DFT results

compound  space group  case  method  volume [Å³ per atom]  measured
CuCoP  F4̄3m  -  LDA  11.7  -
R-phase TiNi  P3̄  +0.5% strain applied along the [0001] axis  MACE-MPA-0 (machine-learned potential)  13.6  unstrained TiNi (P-3): volume = 13.66 Å³/atom (diffraction)